Calculated properties

Sn₄GePb₇ (Cm) | PBEsol | cell volume per atom 37.4 Å3/atom
Cu2FeSnS4 (I-42m) | PBE | cell volume per atom 20.1 Å3/atom; vs experimental value: volume = 19.91 Å³/atom (diffraction)
SnSi₃Ge₄ (Pmm2) | GFN1-xTB (tight binding) | cell volume per atom 24.1 Å3/atom
TiZrS4 (P-3m1), +1.2% biaxial strain in the (0001) plane | r²SCAN+D3(BJ) | cell volume per atom 21.3 Å3/atom
WMoO₆ (tungsten molybdenum oxide) (P4/n), +1% uniaxial strain parallel to [100] | PBEsol | cell volume per atom 13.6 Å3/atom
GeF₄ (I4/mmm), P = 2 GPa | r²SCAN+D3(BJ) | cell volume per atom 10.7 Å3/atom; vs experimental value: GeF4 (I-43m) at ambient pressure: volume = 16.50 Å³/atom (diffraction)
Ti2VCN2 (C2), C2 order | PBE | cell volume per atom 9.5 Å3/atom
LiYNCl (R3m) | PBE+D3(BJ) | cell volume per atom 15.9 Å3/atom
B2 MnPt (Pm-3m) | LDA (remark: not the ground state) | cell volume per atom 14.0 Å3/atom; vs experimental value: MnPt (P4/mmm): volume = 13.79 Å³/atom (diffraction)
Y₄Sb₂Te₃ (P4̄3m) | r2SCAN | cell volume per atom 41.1 Å3/atom
Ba-Zr-Al compound BaZrAl₈ (C2/m), +2.4% uniaxial strain parallel to [010] | r2SCAN | cell volume per atom 20.9 Å3/atom
RuCoNi2 (F-43m) | PBEsol | cell volume per atom 11.5 Å3/atom
PbHg₂ZnTe₄ (lead mercury zinc telluride) (Amm2) | MACE-MPA-0 (machine-learned potential) | cell volume per atom 38.2 Å3/atom
InGaAl₂O₆ (indium gallium aluminum oxide) (R3), ε_biax = -1.5% in the (0001) plane | SevenNet-0 (machine-learned potential) | cell volume per atom 9.9 Å3/atom
MgSnN2 (P3m1) | PBE | cell volume per atom 14.5 Å3/atom
MgCdZn₂S₄ (magnesium cadmium zinc sulfide) (P3m1), P3m1 chemical order, 30% hetero-pairs | PBEsol | cell volume per atom 21.4 Å3/atom
3C-SiC (F4̄3m), +3.6% uniaxial strain parallel to [110] | PBEsol+D3(BJ) | cell volume per atom 10.5 Å3/atom; vs experimental value: unstrained SiC (F-43m): volume = 10.35 Å³/atom (diffraction)
SiSn (Pm3̄m) | PBE | cell volume per atom 21.3 Å3/atom
Mo-Ni-Al compound MoNi₁₅Al₄ (P4/mmm) | PBE | cell volume per atom 11.4 Å3/atom
Ga₅AlAs₃Sb₃ (R3) | PBE | cell volume per atom 27.4 Å3/atom
Y-Sc-Sn compound YScSn (I4/mmm) | LDA | cell volume per atom 24.7 Å3/atom
Cs2PbO3 (Cmc21), at 2 GPa | TPSS | cell volume per atom 22.2 Å3/atom
ferroelectric LiTaO₃, R3c symmetry prior to optimization | revPBE | cell volume per atom 11.2 Å3/atom; vs experimental value: volume = 10.57 Å³/atom (293 K, diffraction)
vacancy-ordered double perovskite Rb₂ZrCl₆ (Fm3̄m) | SCAN | cell volume per atom 29.0 Å3/atom; vs experimental value: volume = 29.29 Å³/atom (diffraction)
MgZnSiO4 (I212121) | rigid-ion Morse (force field) | cell volume per atom 11.5 Å3/atom
MgPb3 (Pm-3m) | r2SCAN | cell volume per atom 28.7 Å3/atom
In₂O (indium oxide) (Pn3̄m), P = 2 GPa | r²SCAN+D3(BJ) | cell volume per atom 20.4 Å3/atom
cubic LaAlO₃, -1% uniaxial strain parallel to [001] | PET-OMat-S (machine-learned potential) | cell volume per atom 11.0 Å3/atom; vs experimental value: unstrained LaAlO3 (Pm-3m): volume = 11.08 Å³/atom (diffraction)
Pd-Ni compound PdNi₃ (P4/mmm) | MEAM (force field) | cell volume per atom 12.0 Å3/atom
LuScO2I2 (P4mm) | optB88-vdW | cell volume per atom 22.1 Å3/atom
AlGaNAs (P3m1) | PBE | cell volume per atom 16.8 Å3/atom
hexagonal diamond Si | PBEsol | cell volume per atom 20.1 Å3/atom; vs experimental value: Si (Fd-3m): volume = 20.02 Å³/atom (298 K, diffraction)